| Crystal | Space group | Theory | Remark | Result | experiment |
|---|---|---|---|---|---|
| S3Sn2Te | Pm, monoclinic | rVV10 | without LO-TO splitting | highest zone-center phonon frequency 285 cm⁻¹ | - |
| MgGeN2 (magnesium germanium nitride) | P3m1, trigonal | AM05 | - | calculated smallest direct gap 0.273 eV | MgGeN2 (Pna21): band gap = 4.28 eV (film, optical transmittance) |